{"formula": "HfTiGe2Si2", "sg": "F222", "case": "(110) surface, 6.5 Å film", "xc": "PBEsol", "average DOS within approximately ±0.2 eV of the Fermi level [states/eV per atom]": 0.461}
{"formula": "LaLuY2O6", "sg": "P3m1", "xc": "PBE", "calculated density [g/cc]": 6.877, "average nearest-neighbor distance [Å]": 2.305, "lattice parameter a [Å]": 3.718, "c [Å]": 11.86, "average nearest-neighbor distance around La (CN = 7) [Å]": 2.486, "average nearest-neighbor distance around Lu (CN = 7) [Å]": 2.359}
{"formula": "Sn3GeO4", "sg": "I4mm", "xc": "rev-vdW-DF2", "lattice parameter a [Å]": 5.350, "c [Å]": 9.531, "calculated density [g/cc]": 5.999, "average nearest-neighbor distance [Å]": 2.150, "average layer spacing d_avg [Å]": 4.766}
{"formula": "TiO2(010)", "sg": "Pnma", "case": "slab thickness = 3.8 Å", "xc": "HSE06", "calculated E_g^dir [eV]": 5.247, "observed": "bulk TiO2 (anatase, I41/amd): smallest direct gap = 3.98 eV (experiment quoted from earlier work)"}
{"formula": "Au2Ag", "sg": "Immm", "case": "neutral Ag self-interstitial, calculated in a cell of 27 atoms", "xc": "PBEsol", "average DOS within approximately ±0.4 eV of the Fermi level [states/eV per atom]": 0.281}
{"formula": "NbMoSe2Te2", "sg": "P-6m2", "case": "Ta substituting for Mo, 1 in 4", "xc": "rev-vdW-DF2", "substitution energy [eV]": 0.03}
{"formula": "LiYNCl(11-20)", "sg": "R3m", "case": "slab thickness = 3.5 Å", "xc": "PBE", "average nearest-neighbor distance [Å]": 2.131, "slab thickness between the outermost nuclei [Å]": 2.315, "smallest interatomic separation [Å]": 1.991}
{"formula": "PtNiGe2(100)", "sg": "Pmn21", "case": "slab thickness = 3.6 Å", "xc": "r²SCAN+rVV10", "remark": "doubtful: it includes the strain energy of another functional's geometry", "surface energy γ [J/m^2]": 1.23}
{"formula": "Sn2Si6C7Ge", "sg": "P3m1", "case": "P atom occupying a C lattice site (site 5 of 7), P doping level: 14.3%", "xc": "PBEsol", "lattice parameter a [Å]": 3.332, "c [Å]": 22.68, "average distance from the dopant site to its 4 nearest neighbors [Å]": 2.228, "atomic volume change ΔΩ/Ω_0 [%]": 7.204}
{"formula": "In3PAsSb", "case": "film with its surfaces parallel to the (100) planes, approximately 9 Å in thickness, {100}-oriented with respect to the parent tetragonal axes", "xc": "revPBE", "E_vac − E_CBM [eV]": 3.99}
{"formula": "In3GaO6", "sg": "R3", "case": "Cd atom occupying a Ga lattice site, 1/4 substitution", "xc": "PBEsol", "net spin magnetisation per cell [μB]": 1, "max. atomic spin moment m_s [μB]": 0.075}
{"formula": "hexagonal GaTe", "case": "two-dimensional structure, number of layers: 4", "xc": "PBE+D3(BJ)", "E_vac − E_CBM [eV]": 4.22}
{"formula": "TaW2MoSe8", "sg": "P3m1", "case": "Bi atom occupying a W lattice site (site 2 of 2), Bi doping level: 12.5%", "xc": "PBE+D3(BJ)", "average DOS within approximately ±0.4 eV of the Fermi level [states/eV per atom]": 0.315}
{"formula": "NaBaP(10-10)", "sg": "P-62m", "case": "slab thickness = 13.6 Å", "xc": "B3LYP", "E_vac − E_VBM [eV]": 2.76}
{"formula": "Li2AuGe", "sg": "F-43m", "case": "neutral Li monovacancy (next to 4 Au and 4 Li), 32-atom supercell, referenced to the pure elements", "xc": "MACE-MPA-0 (machine-learned potential)", "E_form [eV]": 1.01}
{"formula": "Ti3SnS8", "sg": "P-3m1", "xc": "PBE", "average DOS within approximately ±0.4 eV of the Fermi level [states/eV per atom]": 0.202}